DFT results

Mg3BN3 (magnesium boron nitride) (P4/mmm, tetragonal), under 8 GPa pressure; r2SCANh; volume 10 Å³/atom; vs lab value: Mg3BN3 (P63/mmc) at ambient pressure: volume 12.46 Å³/atom (diffraction)
ordered BaPdTe0.75Se0.25 (Imm2, orthorhombic), +1% biaxial strain parallel to (010); PET-OMat-S (machine-learned potential); volume 29 Å³/atom
Ni2HfP2 (I4/mmm, tetragonal); r2SCAN; volume 13 Å³/atom
ordered In0.5Al0.5P0.25As0.75 (R3m, rhombohedral); r2SCAN; volume 25 Å³/atom
L21 InFeCo2; r2SCAN; volume 13 Å³/atom; vs lab value: volume 11.67 Å³/atom (diffraction)
TaAlPb2O6 (Fm-3m, cubic); revTPSS; volume 12 Å³/atom
AsTaO4 (Cm); r2SCAN+D3(BJ)-ATM; volume 14 Å³/atom
ordered Si0.5Ge0.5 (P-3m1, trigonal), +1.5% biaxial strain parallel to (0001); PET-OMat-S (machine-learned potential); volume 23 Å³/atom
CuRuMo2 (Fm-3m, cubic); BEEF-vdW; volume 15 Å³/atom
Al5GaP5As (Cm, monoclinic); PET-OMAD-S (machine-learned potential); volume 21 Å³/atom
Pb2HfZrO6 (P1), at 1.5 GPa; r2SCAN; volume 14 Å³/atom
ordered Al0.5In0.25Ga0.25P0.25Sb0.75 (Amm2, orthorhombic); r2SCAN; volume 28 Å³/atom
cubic inverse perovskite Ca3GeO; HSE06; volume 21 Å³/atom; vs lab value: volume 21.14 Å³/atom (diffraction)
ordered Mg0.25Zn0.75ZrBi (I4mm, tetragonal); r2SCAN; volume 23 Å³/atom
YVO4 (yttrium orthovanadate) (I4_1/amd, tetragonal); vdW-DF-cx; volume 13 Å³/atom; vs lab value: volume 13.28 Å³/atom (diffraction)
Re4S4Te3Se (R3m); PET-OMat-S (machine-learned potential); volume 21 Å³/atom